DFT results

[DFT (PBEsol)] Pb2SiGe3 (Cm), at 2 GPa (remark: without LO-TO splitting): highest optical phonon frequency at Γ = 377 1/cm
[DFT (PBEsol)] MgZnO2 (P4/mmm), +1.5% uniaxial strain along [110] (remark: without LO-TO splitting): highest optical phonon frequency at Γ = 504 1/cm
[r2SCAN meta-GGA] 8H-ZnS (P63mc) (remark: without LO-TO splitting): highest optical phonon frequency at Γ = 342 1/cm [expt.: ZnS (F-43m): highest zone-centre phonon = 276.9 cm⁻¹ (inelastic neutron scattering at room temperature)]
[r2SCAN meta-GGA] NbPt2 (I4/mmm) (remark: without LO-TO splitting): highest optical phonon frequency at Γ = 171 1/cm
[DFT (PBEsol)] MgCu2ZnGa2 (P-3m1) (remark: without LO-TO splitting): highest optical phonon frequency at Γ = 262 1/cm
[PET-OMat-S (machine-learned potential)] TaNiGe (P-62m) (remark: without LO-TO splitting): highest optical phonon frequency at Γ = 266 1/cm
[DFT (PBEsol)] LaLuV2O8 (I-4m2), +1% biaxial strain in the (001) plane (remark: without LO-TO splitting): highest optical phonon frequency at Γ = 887 1/cm
[r2SCAN meta-GGA] ZrTi2O6 (Cm) (remark: without LO-TO splitting): highest optical phonon frequency at Γ = 807 1/cm